Simulation summary

We ran r2SCAN meta-GGA on Sr2Mn2As2O in P2_1/m and found that its net magnetic moment μ is 0.00 μ_B/atom. When Fe2B3O7(OH) in Fmm2 is calculated with r2SCAN+U, the net magnetic moment μ is 0.00 μ_B/atom. When Mn2FeP in I-4 is calculated with r2SCAN meta-GGA, the net magnetic moment μ is 0.49 μ_B/atom. When Sr5Si3 in I4/mcm is calculated with r2SCAN meta-GGA, the formation energy per atom is -0.48 eV per atom. Experiment gives Sr5Si3 (I4/mcm) a formation enthalpy of -350 kJ/mol, or -0.454 eV/atom (powder, 298 K, Knudsen effusion mass spectrometry and weight loss). We ran r2SCAN+D4 on C2NS2Cl3 in P-1 and found that its net magnetic moment μ is 0.00 μ_B/atom. We ran HSE06 hybrid DFT on La2WMoN6 in R3 and found that its calculated minimum direct band gap is 2.22 eV. When ThNi3Pt2 in Amm2 is calculated with r2SCAN meta-GGA, the formation energy per atom is -0.65 eV per atom. We ran r2SCAN+U+rVV10 on Mn5Ga2Cl12 in Pm and found that its formation energy per atom is -1.40 eV per atom. When NbI3Br in C2 is calculated with HSE06 hybrid DFT, the calculated minimum direct band gap is 1.37 eV. We ran r2SCAN+rVV10 on KZn2As2 in I4/mmm and found that its formation energy per atom is -0.42 eV per atom. When AgGe3SbTe5 in R3m is calculated with r2SCAN+rVV10, the crystal density is 6.63 g/cc, the energy relative to the most stable decomposition products is 33 meV/atom and the cohesive energy of the solid is 3.12 eV per atom. We ran G₀W₀@r2SCAN, before the exciton on Na7NbSiSe8 in P1 and found that its calculated QP gap E_g (G₀W₀, no e–h interaction) is 3.29 eV. When Zr4NiCu in I422 is calculated with r2SCAN meta-GGA, the net magnetic moment μ is 0.00 μ_B/atom. We ran DFT (PBE) on CrBS3 in R-3c and found that its net magnetic moment μ is 0.00 μ_B/atom. When Os2ReS4Cl3 in I4/m is calculated with DFT (PBE), the volume per atom is 32.5 Å³ per atom. When cubic perovskite SrFeO3 in Pm-3m is calculated with DFT (PBE), the net magnetic moment μ is 0.70 μ_B/atom. Experimentally, SrFeO3 (Pm-3m) has a saturation moment per atom of 0.7 μB (in a saturating field, 4 K, pulsed-field magnetization along [111]). When Te6BrCl2 in C2/m is calculated with r2SCAN+rVV10, the net magnetic moment μ is 0.00 μ_B/atom. We ran r2SCAN+rVV10 on Ba2SrWO6 in R-3 and found that its crystal density is 6.80 g/cc, its energy relative to the most stable decomposition products is -33 meV/atom and its cohesive energy of the solid is 6.23 eV per atom. When Sr2Cu6P5 in I4/mmm is calculated with r2SCAN meta-GGA, the crystal density is 5.75 g/cc, the energy relative to the most stable decomposition products is 13 meV/atom, the cohesive energy of the solid is 3.91 eV per atom and the N(E_F) is 0.19 per eV per atom. When LiPbBr3 in Pnma is calculated with r2SCAN+rVV10, the volume per atom is 26.4 Å³ per atom. When the (221) surface of La3Zn in Pm-3m is calculated with r2SCAN meta-GGA, the γ_surf is 0.73 J/m2. We ran DFT (PBE) on U5Ge3Si in P6_3/mcm and found that its formation energy per atom is -0.20 eV per atom. We ran r2SCAN meta-GGA on MnFeSi2 in P2_1 and found that its formation energy per atom is -0.29 eV per atom. We ran DFT (PBE) on Cs4FeO4 in I-4 and found that its maximum atomic magnetic moment μ_max is 2.67 μB, its net magnetization is 0.00 T and its E(lowest non-FM order) − E(FM) is -3 meV per magnetic atom. When PdPS in C2/c is calculated with r2SCAN meta-GGA, the net magnetic moment μ is 0.00 μ_B/atom. We ran PBEsol+U+V on Fe2HfBr10 in C2/m (element: Fe) and found that its mean Hubbard parameter U from linear-response calculations is 5.17 eV, its mean extended Hubbard parameter V for metal–ligand pairs (linear response) is 0.11 eV and its d character of the VBM (PBEsol+U+V) is 0.0 %. We ran PBEsol+DMFT at 600 K with a fixed double counting, paramagnetic on NiCoSe2 in P-3m1 (double counting: fixed, kelvin: 600) and found that its paramagnetic DMFT band gap is 0.0 eV, its m*/m_band (DMFT) is 2.0, its DMFT Sommerfeld coefficient per mole of formula units is 18.4 mJ/(mol K²), its largest long-time local moment (z component, paramagnetic DMFT) is 0.7 μB and its largest equal-time local moment ⟨m_z²⟩^(1/2) from dynamical mean-field theory (DMFT) is 1.60 μB. When K2FeO3 in C2/c is calculated with r2SCAN+U, the volume per atom is 15.7 Å³ per atom. When CoFeO2(OH)2 in P2_1/c is calculated with r2SCAN+U, the E(lowest non-FM order) − E(FM) is -105.1 meV per magnetic atom. When Rb9Ni8O17 in P1 is calculated with r2SCAN+U (remark: the magnetic order is undecided), the net magnetic moment μ is 0.21 μ_B/atom. When BeSb2 in I4_1/amd is calculated with r2SCAN meta-GGA, the volume per atom is 26.1 Å³ per atom. We ran r2SCAN meta-GGA on NbRu in P4/mmm and found that its net magnetic moment μ is 0.00 μ_B/atom.